DFT results

At the PET-OMAD-S (machine-learned potential) level, scheelite-type CaMoO4 (I41/a) (remark: without LO-TO splitting) shows a highest zone-center phonon of 862 cm⁻¹. As measured, CaMoO4 (I41/a) has a highest zone-centre phonon of 877 cm⁻¹ (Raman spectroscopy).
According to SOGGA, Na2CdS2 (P3m1) has a hole mass (harmonic mean over directions) of 0.419 m_e.
According to r²SCAN, NiWP2 (P63/mmc) has a volume of 13.4 Å³ per atom.
According to HSE, Bi4As2SeS3 (Cm) has a computed band gap of 0.62 eV.
According to LDA, Sc3As2S (P-3m1) has a formation energy of -1.72 eV per atom.
At the GGA-PBEsol level, β1-Cu3Al (+1.5% uniaxial deformation along [111], cell otherwise fixed) shows a lowest optical phonon at the zone centre (negative if imaginary) of 148.7 cm⁻¹.
According to vdW-DF-cx, Mg2Nb2O7 (C2/m) has an electron effective mass of 1.87 electron masses.
According to rVV10, PtTe (R-3m) has a density of states within about 0.2 eV of the Fermi level of 0.510 states/eV per atom and a mean Fermi velocity of 7.454 10⁵ m/s.
At the OFR2 level, SrSbBiO6 (P312) (-3% [11-20] uniaxial strain) shows a computed smallest direct gap of 2.060 eV.
According to SCAN, YScInN3 (Imm2) (under biaxial strain of -1.5% in the (001) plane, other dimensions fixed) has a computed band gap of 1.56 eV.
At the GGA-PBEsol level, In3Al2As5 (I-4m2) (on the lattice of In3Al2P5) (remark: doubtful) shows a mean electronic relative permittivity of 11.18 and a long-wavelength refractive index (mean over directions) of 3.343.
According to r²SCAN, AgMnInTe3 (P1) ((100)-plane biaxial strain: +1.5%) has a volume of 33.6 Å³ per atom.
According to HSE, Cs2NaCdF6 (Fm-3m) (under biaxial strain of +3.6% in the (001) plane, other dimensions fixed) has a density of states within about 0.2 eV of the Fermi level of 0.564 states/eV per atom, an energy relative to the unstrained cell of 6.354 meV/atom and a mean in-plane stress, positive in tension of 2.156 GPa.
At the r²SCAN level, CuAgGeS2Te (Cm) shows a lowest optical phonon at the zone centre (negative if imaginary) of 40.21 cm⁻¹.
At the HSE level, LaPdGeO (P4/nmm) (remark: doubtful: it includes the strain energy of another functional's geometry) shows a formation energy of -1.61 eV per atom.
At the r²SCAN level, Ba3SrTa2S9 (P-3m1) shows a hole mass (harmonic mean over directions) of 0.786 m_e.
At the GGA-PBEsol level, B5AlP4As2 (P3m1) shows a density of states within about 0.4 eV of the Fermi level of 0.099 states/eV per atom.
According to rVV10, Li2TeI3Br3 (Cm) has a hole mass (harmonic mean over directions) of 0.888 m_e, a shear modulus (Hill average) of 7.20 GPa, a Young's modulus (Hill average) of 18.66 GPa, a highest zone-centre vibration of the computed cell of 257.1 cm⁻¹, an energy of mixing from Li2TeI6 and Li2TeBr6 in the P-31m structure of 7.349 meV/atom and a Poisson's ratio (Hill average) of 0.296.
According to GGA-PBEsol, Ba2AgCuTe2F2 (P-4m2) (under 1 GPa) (remark: without LO-TO splitting) has a highest zone-center phonon of 246 cm⁻¹.
At the HSE level, Ga4SnO8 (C2/m) shows a computed band gap of 4.04 eV.
At the AM05 level, Co2Sn3 (P-3m1) (using the Co2In3 cell parameters) shows a density of states within about 0.2 eV of the Fermi level of 0.485 states/eV per atom.
At the r2SCAN+SOC level, Sc2PdPtZn (Cm) shows a computed band gap of 0.00 eV.
At the HSE level, SnTiO3 (P21/m) (+2.4% biaxial strain in the (010) plane, other dimensions held) shows a computed smallest direct gap of 3.339 eV.
According to GGA-PBEsol, Sr3Se2Te (P-3m1) has a bulk modulus of 42 GPa.
According to r²SCAN, InAl3P2Sb2 (P3m1) has a lattice constant a of 4.182 Å, a lattice constant c of 13.81 Å, a density of 3.979 g/cm³ and a mean distance to the nearest neighbour of 2.519 Å.
According to LDA+U, YLiO2 (P63/mmc) has a volume of 14.4 Å³ per atom. Experiment gives YLiO2 (P21/c) a volume of 12.87 Å³/atom (diffraction).
At the LDA level, HfSnSe4 (P2/m) shows a formation energy of -0.78 eV per atom.
At the LAK level, Ir5LiAl4 (P4/mmm) shows a computed band gap of 0.00 eV.
According to r²SCAN, W3Zn2CdGa6 (Fmmm) has a volume of 15.1 Å³ per atom.
According to GGA-PBEsol, Cs2RbInF6 (R-3) (remark: doubtful) has a hole mass (harmonic mean over directions) of 2.328 m_e.
According to optB88-vdW, CoNi5Al2 (I4/mmm) (remark: doubtful: it includes the strain energy of another functional's geometry) has an energy of mixing from Ni3Al and Co3Al in the Pm-3m structure of 13.70 meV/atom.
According to LDA, VIrGe (F-43m) has a formation energy of -0.45 eV per atom.